NbW$_4$Mo (C2/m), -3% strain applied along the [010] axis
functional: MACE-MPA-0 (machine-learned potential)
volume: 16.2 Å³ per atom

Heusler MnCo2Si (Fm-3m), +4.5% biaxial strain in the (110) plane
functional: BLYP
volume: 12.3 Å³ per atom
lab value: unstrained MnCo2Si (Fm-3m): volume 11.09 Å³/atom (diffraction)

ZrTiHf2O8 (Immm)
functional: DFT (LDA)
volume: 11.7 Å³ per atom

In2NAs (P-4m2)
functional: DFT-PBEsol
volume: 21.1 Å³ per atom

TiRu$_5$ (Cmmm)
functional: DFT-HSE06
volume: 13.8 Å³ per atom

Nb$_2$Ga (I4/mmm)
functional: DFT-r2SCAN
volume: 17.1 Å³ per atom

NaCl-type TlBr
functional: vdW-DF3-opt1
volume: 35.4 Å³ per atom
lab value: TlBr (Pm-3m): volume 31.52 Å³/atom (diffraction)

ZnZr$_2$Ti (P4/mmm)
functional: OFR2
volume: 19.1 Å³ per atom

VRe (Pm$\bar{3}$m)
functional: PBEsol+SOC
volume: 13.6 Å³ per atom

Cr3Si-type Nb$_3$Pt
functional: DFT-r2SCAN
volume: 17.3 Å³ per atom
lab value: volume 17.13 Å³/atom (diffraction)

ScGa$_5$N$_6$ (P$\bar{4}$m2)
functional: PET-OMat-S (machine-learned potential)
volume: 12.2 Å³ per atom

AlGeTe$_3$ (P$\bar{3}$1m)
functional: rev-vdW-DF2
volume: 30.7 Å³ per atom

Mn$_2$AlGe (I4mm)
functional: DFT-PBEsol
volume: 13.2 Å³ per atom

rhombohedral BaGeTe2 (R-3m, no. 166)
functional: DFT (LDA)
volume: 32.5 Å³ per atom

LuScO$_3$ (P2$_1$/m)
functional: r2SCAN+rVV10
volume: 11.8 Å³ per atom

Nb2Si (I4/mcm)
functional: r2SCAN-L
volume: 16.3 Å³ per atom

Ba$_3$HgN$_2$O (P4/mmm)
functional: SevenNet-0 (machine-learned potential)
volume: 24.5 Å³ per atom

ordered Mg$_{0.5}$Zn$_{0.5}$O (P$\bar{3}$m1), at 10 GPa
functional: rigid-ion Morse (force field)
volume: 8.8 Å³ per atom

Au$_3$Ag (I4/mmm)
functional: HISS
volume: 17.5 Å³ per atom

wurtzite SiC, +1.2% strain applied along the [1$\bar{1}$00] axis
functional: Tersoff (force field)
volume: 10.4 Å³ per atom
lab value: unstrained SiC (P63mc): volume 10.34 Å³/atom (diffraction)

MgSc2ZrO (P4/mmm)
functional: DFT-PBEsol
volume: 17.5 Å³ per atom

SrPtGe3 (Fmm2)
functional: SevenNet-l3i5 (machine-learned potential)
volume: 21.3 Å³ per atom

ordered Cd$_{0.5}$Zn$_{0.5}$SiAs$_2$ (I$\bar{4}$), biaxially strained by +1% in the (100) plane
functional: DFT-HSE06
volume: 23.1 Å³ per atom

Ba$_4$HfGe$_3$O$_{12}$ (P4/mmm)
functional: MACE-MPA-0 (machine-learned potential)
volume: 13.1 Å³ per atom

CuTaN2 (R-3m)
functional: DFT-PBEsol
volume: 10.4 Å³ per atom
lab value: volume 12.38 Å³/atom (293 K, diffraction)

ZnN$_6$ (P2$_1$/c), +0.75% strain applied along the [010] axis
functional: HSE06+D3(BJ)
volume: 13.9 Å³ per atom

CaTlSCl (R3m)
functional: rVV10
volume: 28.0 Å³ per atom

LaRh2Si2N (I4/mmm), +4.5% biaxial strain in the (100) plane
functional: DFT-PBEsol
volume: 16.2 Å³ per atom

GaAl4N2P3 (I-4m2), -0.8% biaxial strain in the (001) plane
functional: DFT-PBEsol
volume: 15.6 Å³ per atom

β-BeO
functional: DFT (LDA)
volume: 6.9 Å³ per atom
lab value: volume 6.97 Å³/atom (diffraction)

Sr$_2$Ge$_3$Al$_5$ (P$\bar{4}$m2)
functional: GAM
remark: doubtful: it relaxed to a cell whose proportions differ from the given one's by over 8%
volume: 21.4 Å³ per atom

ZnSn (C2/m)
functional: DFT-PBEsol
volume: 21.2 Å³ per atom